DFT results

Task: estimate the DD-RSH-CAM result for NaBrF2 (R-3m) (-3.6% biaxial strain in the (0001) plane).
Answer: computed smallest direct gap 5.629 eV and median energy of the optical transitions 14.53 eV

Q: What does GW (G0W0@PBE) give for ZrSn2SSe5 (P3m1)?
A: The computed smallest direct gap is 1.571 eV.

Task: estimate the r2SCAN+D3(BJ) result for CBrN (Pmmn) (on the lattice of CIN).
Answer: computed smallest direct gap 5.584 eV

Q: What does HSE06 give for Zn3STe2 (P3m1) (+1% uniaxial strain along [1-100])?
A: The computed smallest direct gap is 1.180 eV, the hole mass (harmonic mean over directions) is 0.332 m_e, the energy relative to the unstrained cell is 0.482 meV/atom and the uniaxial stress, positive in tension is 0.674 GPa.

Q: What does HISS give for SrSi4O9 (C2)?
A: The computed smallest direct gap is 7.597 eV, the shear modulus (Hill average) is 88.98 GPa, the Young's modulus (Hill average) is 226.0 GPa, the Poisson's ratio (Hill average) is 0.270, the longitudinal speed of sound in a polycrystal is 8.648 km/s and the transverse speed of sound in a polycrystal is 4.854 km/s.

Task: estimate the HSE06 result for ordered BaSe0.8Te0.2 (I4/m) (on the lattice of Sr5Se4Te).
Answer: computed smallest direct gap 2.286 eV

Q: What does GW (G0W0@r2SCAN) give for In2F3 (C2/m)?
A: The computed smallest direct gap is 3.636 eV and the median energy of the optical transitions is 6.273 eV.

Q: What does r2SCAN+D3(BJ) give for IrTeBr (C2/m)?
A: The computed smallest direct gap is 0.868 eV.

Task: estimate the HSE06 result for ordered In0.6Al0.4As0.4Sb0.6 (R3m) (on the lattice of In3Al2P2Sb3).
Answer: computed smallest direct gap 0.495 eV

Q: What does TASK give for lutetium tantalate (Cmc21) (+1% uniaxial strain along [001])?
A: The computed smallest direct gap is 4.875 eV.

Task: estimate the GW (G0W0@r2SCAN) result for Ag4HgGe2Te7 (Cc).
Answer: computed smallest direct gap 0.561 eV

Q: What does HSE06+D3(BJ) give for C6H12N2S4 (P-1) (at 4 GPa)?
A: The computed smallest direct gap is 1.113 eV and the hole mass (harmonic mean over directions) is 1.274 m_e.

Q: What does HSE06 give for ordered Ba0.5Sr0.5Nb2O6 (P2/m) (-1.2% biaxial strain in the (100) plane)?
A: The computed smallest direct gap is 4.643 eV.
Experiment gives unstrained Ba0.5Sr0.5Nb2O6 (alloy, P4bm) a smallest direct gap of 4.4 eV (photoelectrolysis quantum efficiency).

Q: What does HSE06 give for ordered Si0.125Ge0.875 (P-4m2) (+1.5% uniaxial strain along [001])?
A: The computed smallest direct gap is 0.960 eV.

Task: estimate the HSE06+D3(BJ) result for GaAlSe3 (Cmc21).
Answer: computed smallest direct gap 2.755 eV

Task: estimate the PBE0@PBE result for ordered Sr0.5Ca0.5SnO3 (P4/mmm).
Answer: computed smallest direct gap 4.901 eV

Task: estimate the HSE06 result for Ca2NiN2 (C2/m) (+1% uniaxial strain along [010]) (remark: doubtful).
Answer: computed smallest direct gap 0.675 eV

Task: estimate the HSE12s result for kesterite-type copper zinc silicon sulfide.
Answer: computed smallest direct gap 3.294 eV, shear modulus (Hill average) 35.58 GPa, Young's modulus (Hill average) 92.44 GPa, elastic constant C11 106.3 GPa, elastic constant C12 57.74 GPa and elastic constant C13 63.35 GPa
As measured, Cu2ZnSiS4 (wurtz-stannite, Pmn21) has a smallest direct gap of 3.48 eV (single crystal, E parallel to c, extrapolated to 0 K, piezoreflectance).

Q: What does HSE06 give for InGa6P3As4 (R3m) (+3% biaxial strain in the (0001) plane, other dimensions held)?
A: The computed smallest direct gap is 1.103 eV.

Task: estimate the B3PW91 result for HfZrN2O (I4mm).
Answer: computed smallest direct gap 3.564 eV

Q: What does SCC-DFTB+LJ (tight binding) give for C26H16 (P-1) (at 1.5 GPa)?
A: The computed smallest direct gap is 0.483 eV.
In the lab, C26H16 (P-1) at ambient pressure shows an optical gap of 1.4 eV (lowest singlet exciton).

Q: What does r2SCAN0 give for monoclinic gallium(III) sulfide (Cc) (+3.38% shear strain between [001] and [010])?
A: The computed smallest direct gap is 3.947 eV.
In experiments on unstrained Ga2S3 (Cc), the band gap is 3.2 eV.

Task: estimate the r2SCAN result for zinc telluride (R3m).
Answer: computed smallest direct gap 1.812 eV
Experiment gives ZnTe (cubic, F-43m) a band gap of 2.25 eV (300 K).

Q: What does evGW0@r2SCAN give for ScGa3C3 (P63/mmc)?
A: The computed smallest direct gap is 2.615 eV.